DFT results

Sc2HfPd3Ge3 in Amm2 | PET-MAD-S 1.6 (machine-learned potential) | volume: 17.0 Å³ per atom
KCd2Zn2As3 in R-3m | PET-MAD-S 1.6 (machine-learned potential) | volume: 24.5 Å³ per atom
Ti4AuC2As in P-6m2 | PET-OMat-S (machine-learned potential) | volume: 13.7 Å³ per atom
KIrSe2 in R-3m | PET-OMAD-S (machine-learned potential) | volume: 22.2 Å³ per atom
Fe2BiSb3F16 in Cm | PET-OMat-S (machine-learned potential) | volume: 15.6 Å³ per atom
Y2Mg3SiGe in P-1 | SevenNet-l3i5 (machine-learned potential) | volume: 22.4 Å³ per atom
NbIr3Si2 in P4/mmm | r²SCAN | volume: 14.0 Å³ per atom
Y2ZnAl in Fm-3m | r²SCAN | volume: 23.2 Å³ per atom
Ca4La3YIr4Zn4 in C2 | HSE06 | volume: 24.5 Å³ per atom
ordered K2Na0.5Li0.5BP2 in Cm | LDA | volume: 23.9 Å³ per atom
Ge6SnSi3C6 in Pm | r²SCAN | volume: 14.1 Å³ per atom
AgCuGa2Se4 in I-4 | B3LYP | volume: 24.9 Å³ per atom
YScVAsO8 in I-4m2 | PET-OMat-S+D3(BJ) (machine-learned potential) | volume: 12.7 Å³ per atom
ordered LaTa2Si1.5Ge0.5C in I4mm | PBEsol | volume: 17.4 Å³ per atom
CrNbCN in R3m | PBEsol | volume: 9.7 Å³ per atom
MoCoGa in I4mm | PET-OMat-S (machine-learned potential) | volume: 13.4 Å³ per atom
Sr2Pt2In in C2/c | MACE-MPA-0 (machine-learned potential) | volume: 25.9 Å³ per atom; vs lab value: volume = 24.86 Å³/atom (diffraction)
CeSbTe in P4/nmm | r²SCAN (remark: doubtful: the cell isn't fully relaxed) | volume: 30.4 Å³ per atom; vs lab value: CeSbTe (Pnma): volume = 30.15 Å³/atom (diffraction)
PtPdTe2Se2 in P21/c | PBEsol | volume: 21.5 Å³ per atom
NiAgPd2In in Cm | MACE-MPA-0 (machine-learned potential) | volume: 16.6 Å³ per atom
Cd3Zn3Te2S2Se2 in Cm | BEEF-vdW | volume: 27.9 Å³ per atom
Au4AgSn in C2/m | PBEsol | volume: 17.8 Å³ per atom
ordered Ga0.8Al0.2P0.6Sb0.4 in Cm | r²SCAN | volume: 23.4 Å³ per atom
Sc2Co3Sn2 in Cm | PET-OMat-S (machine-learned potential) | volume: 16.7 Å³ per atom
Hf4Ag3AuCu16 in P-43m | PBEsol | volume: 13.5 Å³ per atom
Sr4CdInAg8Ga6 in I-42m | PET-OMat-S (machine-learned potential) | volume: 23.3 Å³ per atom
Ta3Pt in Pm-3n | PBEsol | volume: 16.9 Å³ per atom
Y4PtZn2Al in R-3m | PBEsol | volume: 21.6 Å³ per atom
InGa6P2N2Sb3 in Cm | PET-OMat-S (machine-learned potential) | volume: 21.6 Å³ per atom
Nb2C in P-3m1 | PBEsol | volume: 13.8 Å³ per atom
VNbO4 in C2/c | r2SCAN+D3(BJ)-ATM | volume: 10.0 Å³ per atom
TiV3N in P4/mmm | HISS | volume: 12.2 Å³ per atom